First-principles data

| Crystal | Symmetry | Case | Theory | Remark | Volume [Å³/atom] | experiment |
|---|---|---|---|---|---|---|
| LaAgSbF | P4/nmm, #129 | uniaxially strained by -3% along [001] | PET-MAD-S 1.6 (machine-learned potential) | - | 21.3 | - |
| Pt2Si3 | P63/mmc, #194 | - | DFT-r2SCAN | - | 15.9 | - |
| YbPo | Fm-3m, #225 | - | r2SCAN+SOC | - | 33.1 | volume 35.00 Å³/atom (diffraction) |
| Nb7Co6 μ phase | - | at 12 GPa | DFT-PBEsol | - | 13.2 | - |
| SmIn2O4Cl | P4/mmm, #123 | - | DFT-HSE06 | - | 16.6 | - |
| VAg5 | P2/m, #10 | at 3 GPa | DFT-r2SCAN | - | 16.7 | - |
| In2MoO6 | I-42m, #121 | - | DFT-r2SCAN | - | 12.9 | - |
| HfCuGa | Pnma, #62 | - | DFT-r2SCAN | - | 15.9 | - |
| LaYCu2Si2 | P-3m1, #164 | - | SevenNet-0 (machine-learned potential) | - | 20.0 | - |
| bismuth sulfide | P31c, #159 | - | DFT-r2SCAN | - | 26.7 | Bi2S3 (Pnma): volume 25.11 Å³/atom (diffraction) |
| CsKNaYCl6 | F-43m, #216 | - | DFT-PBEsol | - | 29.7 | - |
| Y2Mn3NiSi4 | P-4m2, #115 | - | DFT-r2SCAN | doubtful | 15.8 | - |